MgCdZnO3 (P3m1), at 5 GPa by PET-MAD-S 1.6 (machine-learned potential) -> volume 12.7 Å³ per atom
TaNbMo2P4 (Pmm2) by mBEEF -> volume 14.8 Å³ per atom
YBS3 (C2/m) by r2SCAN+D3(BJ)-ATM -> volume 18.0 Å³ per atom
tetragonal Ni2CuSn (P4/mmm) by LDA -> volume 12.5 Å³ per atom; vs measured: Ni2CuSn (Fm-3m): volume 13.05 Å³/atom (diffraction)
hexagonal ZrAgSi (P-6m2) by r2SCAN-L -> volume 17.6 Å³ per atom
rhombohedral In2Al3P2Sb3 (R3m), at 2 GPa by HSE06 -> volume 26.9 Å³ per atom
Hf2MoPt (Fm-3m) by PBEsol -> volume 17.4 Å³ per atom
cubic LaInF6 (Fm-3m) by BLYP -> volume 22.4 Å³ per atom
monoclinic Y2TeSeF2 (C2/m) by r2SCAN -> volume 22.8 Å³ per atom
rhombohedral BaLa2SnO6 (R3) by r2SCAN -> volume 16.9 Å³ per atom
trigonal GaBNP (P3m1), at 2 GPa by PET-MAD-S 1.6 (machine-learned potential) -> volume 11.6 Å³ per atom
orthorhombic K4Cu4SeS3 (Imm2), +2.4% biaxial strain in the (010) plane by PBEsol -> volume 22.4 Å³ per atom
SrY2P (R-3m) by N12 -> volume 32.2 Å³ per atom
cubic Mn2CoIn (F-43m), -1% biaxial strain in the (111) plane by r2SCAN (remark: not the ground state) -> volume 14.5 Å³ per atom
orthorhombic Ta3Ag (Cmmm) by r2SCAN -> volume 17.7 Å³ per atom
monoclinic Mg2Zn2S3Se (Pm), +1.6% uniaxial strain along [010] by PBEsol -> volume 21.8 Å³ per atom
orthorhombic V5Fe (Cmmm) by PBEsol -> volume 12.3 Å³ per atom
tetragonal Mn2InAl (P4/mmm) by HSE06 (remark: doubtful) -> volume 18.0 Å³ per atom
L12 TiPt3 (Pm-3m) by PET-OMat-S (machine-learned potential) -> volume 15.3 Å³ per atom; vs measured: volume 14.80 Å³/atom (diffraction)
BaGe2F6 (Immm) by optB88-vdW -> volume 16.1 Å³ per atom
tetragonal B2PN (I-42d) by LDA -> volume 8.3 Å³ per atom
monoclinic Cu3PSSe3 (Cm) by HSE06 -> volume 20.0 Å³ per atom
Mg4RhCu (P4/mmm) by r2SCAN-L -> volume 17.0 Å³ per atom
Na2LaBiTe2S2 (P2/m) by r2SCAN -> volume 30.0 Å³ per atom